KBOS (space group Cc) by r2SCAN+rVV10 => bulk modulus K 31 GPa
KCuHfSe3 (space group Cmcm) by DFT-HSE06 => theoretical lowest direct bandgap 1.18 eV, mass per unit volume 5.87 g/cm3 [expt.: KCuHfSe3 (P21/m): band gap = 1.3 eV (powder, diffuse reflectance)]
lacunar spinel GaTa4Se8 by DFT-PBE => cell volume per atom 22.3 A^3/atom [expt.: volume = 21.37 Å³/atom (293 K, diffraction)]
LiBF4 (lithium borofluoride) (space group Pmn21) by PBE0 => net magnetization 0.00 μB per atom
CsHf2Se6 (space group Immm) by DFT-r2SCAN => cell volume per atom 26.5 A^3/atom
ScRhTe (space group F-43m) by DFT-r2SCAN => energy required to release solid Te 1.44 eV atom⁻¹
Rb2NaIrF6 (space group Fm-3m) by DFT-r2SCAN => rigidity modulus 25.3 GPa, Young's modulus (Y) 65 GPa
YMgAg2 (space group Fm-3m), ISPIN = 1 by DFT-r2SCAN => rigidity modulus 16.3 GPa, Young's modulus (Y) 45.3 GPa
BaRuO4 (space group I41/a) by r2SCAN+rVV10 => theoretical lowest direct bandgap 1.07 eV
Lu2Pd4ZnIn (space group P4/mmm) by DFT-PBE => rigidity modulus 24.7 GPa, Young's modulus (Y) 69 GPa
NaOCN (sodium cyanate) (space group P212121) by DFT-PBE => theoretical energy band gap 4.58 eV
Sm2MnSbO7 (space group Imma) by r2SCAN+U => mass per unit volume 7.02 g/cm3, formation energy with respect to competing phases 12 meV per atom